First-principles data

Compound	Space group	Case	Functional	Result	experimental value
GeNi2	P-62m	+2% biaxial strain in the (0001) plane	PET-OMat-S (machine-learned potential)	energy relative to the unstrained cell 5.113 meV/atom; mean in-plane stress, positive in tension 3.648 GPa	-
Si5Sn	C222	-	r2SCAN	electron effective mass 0.30 electron masses	-
ordered Zr2Te2.5S0.5	C2/m	-	r2SCAN	shortest distance from S to its first shell of neighbours 2.512 Å; longest distance from S to its first shell of neighbours 2.592 Å	-
TiNiSi3	Cmmm	-	PBEsol	elastic Debye temperature 578.8 K	-
ordered ZrMo1.5W0.5O8	P1	+1% biaxial strain in the (001) plane	HSEsol	calculated smallest direct gap 4.421 eV	-
CrF6Pb	R-3m	-	LDA+U	largest spin moment on one atom 1.968 μB	-
Ag7Ga2	P-3m1	+2% uniaxial strain along [0001], other dimensions held	r2SCAN	mean distance to the nearest neighbour 2.764 Å; shortest distance from Ag to its first shell of neighbours 2.707 Å; longest distance from Ag to its first shell of neighbours 3.457 Å	-
AgBrPbSe	P4/nmm	-	r2SCAN+rVV10	density of states within about 0.2 eV of the Fermi level 0.163 states/eV per atom	-
FePSe	P2_1/c	-1.5% uniaxial strain along [001]	PBEsol	energy relative to the unstrained cell 3.658 meV/atom; uniaxial stress, positive in tension -5.403 GPa	-
antiperovskite InNSc3	Pm-3m	at 4.5 GPa	WC	volume 17 Å³ per atom	InNSc3 (Pm-3m) at ambient pressure: volume = 17.60 Å³/atom (diffraction)
Co4Cu5Ni	Cm	+1.2% biaxial strain in the (100) plane	PBEsol	lattice constant a 9.059 Å; lattice constant b 2.480 Å; lattice constant c 9.812 Å; density 9.229 g/cm³; mean distance to the nearest neighbour 2.419 Å; shortest distance from Ni to its first shell of neighbours 2.431 Å	-
LuScRh2Te2	P-4m2	-	PET-OMat-S (machine-learned potential)	lowest optical phonon at the zone centre (negative if imaginary) 107.5 cm⁻¹	-
AlMn	Pm-3m	-0.5% biaxial strain in the (110) plane	SevenNet-l3i5 (machine-learned potential)	volume 13 Å³ per atom	-
Ca4MgO6Sr	C2/m	-	r2SCAN	volume 14 Å³ per atom	-
epsilon-Co	P4_132	-4.5% biaxial strain in the (110) plane	PBEsol	volume 10 Å³ per atom	unstrained Co (Fm-3m): volume = 11.17 Å³/atom (diffraction)
I4InO12Rb	C2	+1% biaxial strain in the (001) plane	r2SCAN	longest distance from O to its first shell of neighbours 2.131 Å; strain normal to the (001) plane -0.643 %	-
ClPrTe	P4/nmm	-	PBEsol+D3(BJ)	largest spin moment on one atom 2.324 μB	-
FeMnNiPt	Pmmm	at 1.5 GPa	TPSS	density of states within about 0.4 eV of the Fermi level 0.806 states/eV per atom; largest spin moment on one atom 3.225 μB	-
Hf3B2N	P-3m1	+2.4% uniaxial strain along [0001], other dimensions held	HSE06	calculated band gap 0.0 eV	-
ferroelectric orthorhombic O2Zr	-	-	AM05	calculated smallest direct gap 3.999 eV	O2Zr (monoclinic, P21/c): smallest direct gap = 5.3 eV (electron energy loss spectroscopy)
Tl2CrF6	P-3m1	-	HSE06	largest spin moment on one atom 2.018 μB	-
A15 PtV3	Pm-3n	-	PBEsol	volume 13 Å³ per atom	volume = 13.89 Å³/atom (diffraction)
Cu2O4Zn	Fd-3m	-	PBEsol	magnetic moment 0.5 μB per atom	-
AlAs5BGa3	R3m	-	HSE06	formation energy -0.3 eV per atom	-